C10H14CdN8O2 (P-1): calculated and measured properties

Volume
- calculated, r²SCAN+rVV10: 10.01 Å³/atom
- experiment: 11.07 Å³/atom (293 K, diffraction)